hcp Ru (P63/mmc), (0001) surface, 8.6 Å film by r2SCAN meta-GGA => WF 4.98 eV [expt.: work function 5.4 eV ((0001) face)]
VMoO<sub>2</sub> (10-10) (P-3m1, no. 164), 9.5 Å film by DFT (PBEsol) (remark: doubtful: the cells may differ in a second way, such as a distortion that only some of them made, so their differences needn't come from the stated change) => WF 4.04 eV
hexagonal NiTe (10-10), 10.3 Å film by DFT-LDA => WF 4.80 eV
GaAl<sub>2</sub> (001) (C2/c, no. 15), 6.9 Å film by DFT-LDA => WF 4.14 eV
ordered NiGe<sub>0.5</sub>Si<sub>0.5</sub> (100) (Pmn2<sub>1</sub>, no. 31), 8.5 Å film by DFT (PBEsol) => WF 4.80 eV
W<sub>2</sub>CoB<sub>2</sub> (100) (Immm, no. 71), 4.7 Å film by DFT (PBE) => WF 4.61 eV
orthorhombic PtSi (Pnma), (100) surface, 5.6 Å film by DFT (PBEsol) => WF 5.20 eV [expt.: PtSi (Pnma): work function 4.97 eV]
CaZrCo<sub>4</sub>Si<sub>4</sub> (010) (C2/m, no. 12), 3.8 Å film by DFT (PBEsol) => WF 4.32 eV
TaVN<sub>2</sub> (100) (Imm2, no. 44), 5.7 Å film by DFT (PBEsol) => WF 4.28 eV
Co (Fm-3m), (111) surface, 6.1 Å film by RPBE => WF 4.85 eV [expt.: Co (fcc, Fm-3m): work function 5 eV]
W2MoSi6, (100) film, about 12 Å thick ({112} on the underlying tetragonal axes) by DFT (PBEsol) => WF 4.82 eV
ordered Sn<sub>0.75</sub>Ge<sub>0.25</sub>Te<sub>0.75</sub>S<sub>0.25</sub>Se, 2D sheet by DFT-LDA (remark: doubtful) => WF 5.19 eV